Computed values

## FeCoB in Amm2, -3% uniaxial strain along [100]
PET-OMat-S (machine-learned potential) results
volume: 9 Å^3/atom

## CoPt in Pmma
MACE-MPA-0 (machine-learned potential) results
ΔHf: -0.1 eV per atom
experiment: CoPt (P4/mmm): formation enthalpy = -25 kJ/mol, or -0.13 eV/atom (thermochemical compilation)

## monoclinic AlGaIn2Se6 in Cm
GGA-PBEsol results
electron band mass: 0.14 mₑ

## trigonal CdPbSSe in P3m1, uniaxially strained by +1% along [11-20]
GGA-PBE results
remark: doubtful
electron band mass: 0.28 mₑ

## Ge2HfN4 in Pm, +1.5% biaxial strain in the (010) plane
HSE06@PBE results
calculated lowest direct bandgap: 2.641 eV

## Ti2Pt3Se10 in P-3m1
GFN1-xTB (tight binding) results
volume: 19 Å^3/atom

## PtS2 (platinum disulphide), two-dimensional structure
SevenNet-l3i5 (machine-learned potential) results
remark: without LO-TO splitting
maximum zone-center phonon frequency (no LO-TO splitting): 306 cm^-1

## 21R-carborundum in R3m, -3% uniaxial deformation along [1-100], cell otherwise fixed
MACE-MPA-0 (machine-learned potential) results
strain energy per atom: 13.69 meV/atom
longitudinal stress in uniaxial tension (+) or compression (−): -14.13 GPa

## monoclinic HgS4Zn3 in Pm
Stillinger-Weber (force field) results
softest optical mode frequency at q = 0 (negative if unstable): 73.04 cm^-1

## Pb8C5Ge3 in Pm, at 10 GPa
LDA results
calculated electronic band gap: 0.0 eV

## rhombohedral Cu7Mo3Ti3 in R3m
EAM (force field) results
remark: without LO-TO splitting
maximum zone-center phonon frequency (no LO-TO splitting): 355 cm^-1

## Mg2Zn2S3Se in Amm2, +2% biaxial strain in the (100) plane, other dimensions held
HSE06@PBE results
calculated lowest direct bandgap: 2.848 eV